First-principles data

* LaZnPO in P4/nmm, at 600 K: r2SCAN a-axis lattice thermal conductivity 4.8 W/m·K, lattice thermal conductivity along the b axis 4.8 W/m·K, c-axis lattice thermal conductivity 1.8 W/m·K
* Li2NiW2O8 in P-1, at 300 K: r2SCAN+U lattice thermal conductivity 5.7 W/m·K, isotopically pure lattice thermal conductivity 5.8 W/m·K, lattice thermal conductivity of a polycrystal with 100 nm grains 4.1 W/m·K, phonon thermal diffusivity D_ph 1.9 mm²/s, isochoric heat capacity per unit volume 2.94 MJ/(m³ K), anharmonic phonon line width in % of frequency (heat-capacity-weighted average) 1.9
* Ruddlesden-Popper Ba3Zr2S7 in #136, for T = 300 K: r2SCAN+rVV10 a-axis lattice thermal conductivity 1.2 W/m·K, lattice thermal conductivity along the b axis 1.2 W/m·K, c-axis lattice thermal conductivity 0.68 W/m·K [experiment: thermal conductivity = 1.06 W/(m K) (in the basal plane, 295 K), thermal conductivity = 0.45 W/(m K) (along c, 295 K, time-domain thermoreflectance)]
* triclinic lutetium copper oxide (Lu3CuO6) in #2, for T = 300 K: r2SCAN a-axis lattice thermal conductivity 8.7 W/m·K, lattice thermal conductivity along the b axis 7.1 W/m·K, c-axis lattice thermal conductivity 6.4 W/m·K
* tetragonal copper gallium aluminum selenide (Cu2GaAlSe4) in #121, for T = 600 K: r2SCAN a-axis lattice thermal conductivity 3.3 W/m·K, lattice thermal conductivity along the b axis 3.3 W/m·K, c-axis lattice thermal conductivity 2.6 W/m·K
* Y3AgSiS7 in P63, at 600 K: r2SCAN lattice thermal conductivity 0.99 W/m·K, isotopically pure lattice thermal conductivity 1.0 W/m·K, lattice thermal conductivity of a polycrystal with 100 nm grains 0.91 W/m·K, phonon thermal diffusivity D_ph 0.51 mm²/s, isochoric heat capacity per unit volume 1.95 MJ/(m³ K), anharmonic phonon line width in % of frequency (heat-capacity-weighted average) 5.3
* NaCrSe2 in R-3m, at 600 K: r2SCAN lattice thermal conductivity 3.2 W/m·K, isotopically pure lattice thermal conductivity 3.2 W/m·K, lattice thermal conductivity of a polycrystal with 100 nm grains 2.8 W/m·K, phonon thermal diffusivity D_ph 1.6 mm²/s, isochoric heat capacity per unit volume 1.97 MJ/(m³ K), anharmonic phonon line width in % of frequency (heat-capacity-weighted average) 3.4
* monoclinic CuFeAsO6 in #15, for T = 600 K: r2SCAN+U a-axis lattice thermal conductivity 6.6 W/m·K, lattice thermal conductivity along the b axis 6.0 W/m·K, c-axis lattice thermal conductivity 3.5 W/m·K
* CsP7 in Pbcm, at 600 K: r2SCAN+rVV10 lattice thermal conductivity 0.57 W/m·K, isotopically pure lattice thermal conductivity 0.57 W/m·K, lattice thermal conductivity of a polycrystal with 100 nm grains 0.55 W/m·K, phonon thermal diffusivity D_ph 0.38 mm²/s, isochoric heat capacity per unit volume 1.52 MJ/(m³ K), anharmonic phonon line width in % of frequency (heat-capacity-weighted average) 6.4
* orthorhombic gadolinium indium oxide (Gd3InO6) in #36, for T = 600 K: r2SCAN a-axis lattice thermal conductivity 2.0 W/m·K, lattice thermal conductivity along the b axis 2.1 W/m·K, c-axis lattice thermal conductivity 2.7 W/m·K
* monoclinic PtGeS4 in #12, for T = 600 K: r2SCAN+rVV10 a-axis lattice thermal conductivity 1.8 W/m·K, lattice thermal conductivity along the b axis 16 W/m·K, c-axis lattice thermal conductivity 15 W/m·K
* CuAu-type In0.5Ga0.5As, for T = 300 K: r2SCAN+rVV10 a-axis lattice thermal conductivity 22 W/m·K, lattice thermal conductivity along the b axis 22 W/m·K, c-axis lattice thermal conductivity 19 W/m·K [experiment: In0.5Ga0.5As (alloy, F-43m): thermal conductivity = 0.05 W/(cm K) (polycrystal, lattice part, minimum of the alloy series)]
* orthorhombic dirubidium tetrathiomolybdate (Rb2MoS4) in #62, for T = 300 K: r2SCAN+rVV10 a-axis lattice thermal conductivity 0.44 W/m·K, lattice thermal conductivity along the b axis 0.54 W/m·K, c-axis lattice thermal conductivity 0.36 W/m·K
* La6MgGe2S14 in P3, at 600 K: r2SCAN lattice thermal conductivity 1.1 W/m·K, isotopically pure lattice thermal conductivity 1.1 W/m·K, lattice thermal conductivity of a polycrystal with 100 nm grains 0.91 W/m·K, phonon thermal diffusivity D_ph 0.67 mm²/s, isochoric heat capacity per unit volume 1.70 MJ/(m³ K), anharmonic phonon line width in % of frequency (heat-capacity-weighted average) 4.2
* orthorhombic HoPS in #62, for T = 300 K: r2SCAN a-axis lattice thermal conductivity 7.2 W/m·K, lattice thermal conductivity along the b axis 8.7 W/m·K, c-axis lattice thermal conductivity 3.3 W/m·K
* Mo2Te3Se in P3m1, at 600 K: r2SCAN+rVV10 a-axis lattice thermal conductivity 14 W/m·K, lattice thermal conductivity along the b axis 14 W/m·K, c-axis lattice thermal conductivity 0.81 W/m·K